1. rhombohedral Bi2 Se2 Te1 in R3m, No. 160, nanosheet, 1 layer: GW (G0W0 from PBEsol) calculated smallest valence-to-conduction band gap at the same k-point 1.762 eV; vs measured: bulk Bi2 Se2 Te1 (alloy, R-3m): band gap 0.25 eV (ARPES at 10-80 K)